Simulation summary

rev-vdW-DF2 predicts that a two-dimensional crystal of 3R-molybdenum ditelluride (number of layers: 1) has a formation energy per atom of -0.1 eV/atom.
revPBE gives a (110) film of GaAs (about 8 Å thick, with Sb for the outermost As) an E_vac − E_VBM of 4.0 eV.
In the lab, the (110) surface of Mo (Im-3m) shows a work function of 4.95 eV ((110) face). LDA gives the molybdenum (110) surface (8.8-Å-thick slab) a workfunction of 4.9 eV.
revPBE gives cubic MgLaAuAl (space group F-43m, No. 216) a bulk modulus of 57 GPa.
EAM (force field) gives the CsCl-type PdCu (110) surface (10.7-Å-thick slab) an E_surf of 1.6 J m⁻².
PBEsol gives Ge on the P site (site 8 of 8) in monoclinic In3Al5P8 (space group Cm, No. 8) (1 out of 16) a lattice parameter a of 26.28 Å, a b lattice parameter of 3.987 Å, a lattice constant c of 6.844 Å, an average nearest-neighbor distance at the 4-coordinate dopant site of 2.503 Å and a volumetric strain based on volume per atom of 0.831 %.
RPBE gives monoclinic Sn2Si3CGe4 (space group Cm, No. 8) (remark: doubtful: it includes the strain energy of another functional's geometry) a formation energy per atom of 0.3 eV/atom.
PBEsol gives a sheet of GaSe a lattice parameter a of 3.755 Å, a mean nearest-neighbour distance of 2.456 Å, a thickness between the outermost atoms of 4.808 Å and an average distance between Ga and its 4 nearest neighbours of 2.463 Å.